| formula | symmetry | system | theory | remark | result | observed |
|---|---|---|---|---|---|---|
| Cu2ZnSiTe4 | I-4 | temperature: 900, bands: hse06, carriers: holes, doping: 19 | r2SCAN's bands fitted to HSE06's (with spin-orbit coupling) | - | bandgap of the input band structure (HSE06 with SOC) 1.08 eV | - |
| beta-Fe₂O₃ | - | - | r2SCAN+U | - | mean atomic volume 10.4 Å^3/atom | Fe2O3 (R-3c): volume 10.09 Å³/atom (diffraction) |
| ZnGeTeO₆ | P4₂nm, No. 102 | - | r²SCAN | - | ΔH_f -1.43 eV atom⁻¹ | - |
| RbInS₂ | C2/c, No. 15 | - | r2SCAN+rVV10 | - | rigidity modulus 12 GPa; tensile modulus 31 GPa | - |
| Mg₄NiO₅ | R-3m, No. 166 | - | r2SCAN+U | - | density 4.22 g/cm3; E_hull (compound itself excluded from the hull) 10 meV/atom | - |
| YN | P6₃/mmc, No. 194 | temperature: 300, mass of: N, mass: 28.0 | Boltzmann equation in the hybrid HSE06, with N's mass set to 28 | - | average κ_L at 300 K (HSE06 BTE, one element's mass modified) 38.42 W/m-K; lattice thermal conductivity along the most conductive direction at 300 K from the Boltzmann transport equation (HSE06, atomic mass of one element changed) 61.10 W/m-K; phonon thermal conductivity κ_ph in the lowest-κ direction at 300 K, from the Boltzmann equation with the HSE06 hybrid functional and a modified mass for one element 27.08 W/m-K; lattice thermal conductivity anisotropy ratio κ_max/κ_min at 300 K (BTE, HSE06, one element's mass changed) 2.26; isotopically pure κ_lat at 300 K (orientational average, phonon BTE, HSE06, mass substitution on one element) 38.43 W/m-K; phonon ⟨Γ/ω⟩ at 300 K (HSE06, BTE, modified mass for one element) 1.04 % | - |
| CaScTa2O3N3 | R3 | (01-12) surface | r²SCAN | - | E_surf 1.59 J m-2 | - |
| CsNb₃O₈ | Cmcm, No. 63 | - | HSE06 | - | mean atomic volume 16.4 Å^3/atom | - |
| Ca₂Ga₂O₅ | Pbcm, No. 57 | - | HSE06 | - | net spin moment 0.00 μB/atom | - |
| ZnTaWN₃ | R3m, No. 160 | - | HSE06 | without spin-orbit coupling | computed VBM–CBM gap 0.16 eV | - |
| CaGa2AlON3 | P3m1 | - | r²SCAN | - | mean atomic volume 11.8 Å^3/atom | - |
| LiAlTiO₄ | Pnma, No. 62 | - | r2SCANh | - | mean atomic volume 9.1 Å^3/atom | - |
| ZrGeO₄ | Cmmm, No. 65 | - | HSE06 | - | computed VBM–CBM gap 3.07 eV | - |
| 9R-BaRuO₃ | - | - | r²SCAN | - | compression modulus 120 GPa | - |
| TaV₇O(312) surface | I-4m2, No. 119 | - | PBEsol | - | E_surf 2.90 J m-2 | - |
| MgAl2SnP4 | I-4 | - | r²SCAN | - | rigidity modulus 40 GPa; tensile modulus 101 GPa | - |
| LiLu₂Mg₂AsS₄ | C2/m, No. 12 | - | r²SCAN | - | density 5.12 g/cm3; E_hull (compound itself excluded from the hull) 63 meV/atom; cohesive energy E_c 4.62 eV atom⁻¹ | - |
| GeSb₂Te | R-3m, No. 166 | - | r²SCAN | - | density 5.86 g/cm3; cohesive energy E_c 2.82 eV atom⁻¹ | - |
| Be₃PoTe₂ | Cmc2₁, No. 36 | - | Boltzmann equation in r2SCAN+rVV10 | - | ratio of coherence conductivity κ_c to total lattice thermal conductivity κ_L at 300 K (BTE with the r2SCAN functional) 0.30 %; max-to-min anisotropy ratio of the phonon thermal conductivity at 300 K from r²SCAN BTE calculations 1.22; smallest principal value of the lattice thermal conductivity tensor at 300 K from the Boltzmann transport equation with r²SCAN 24.94 W/m-K; r2SCAN Boltzmann-equation mean phonon linewidth relative to frequency at 300 K 0.32 %; r²SCAN+rVV10 κ_l,avg at T = 300 K 27.2 W/m-K | - |
| PtSi₂ | Cmce, No. 64 | - | r²SCAN | - | mean atomic volume 15.5 Å^3/atom | - |
| Na₂Sr₂N(0001) surface | P-3m1, No. 164 | - | r²SCAN | - | E_surf 0.43 J m-2 | - |
| Cs2MnO4 | Pnma | - | r2SCAN+U | - | density 4.32 g/cm3; E_hull (compound itself excluded from the hull) -48 meV/atom | - |
| TiSnF6 | P1 | - | DD-r2SCANH with spin-orbit coupling | - | computed VBM–CBM gap 6.04 eV | - |
| HgIn₂Te₄(001) surface | P-42m, No. 111 | - | r2SCAN+rVV10 | - | E_surf 0.30 J m-2 | - |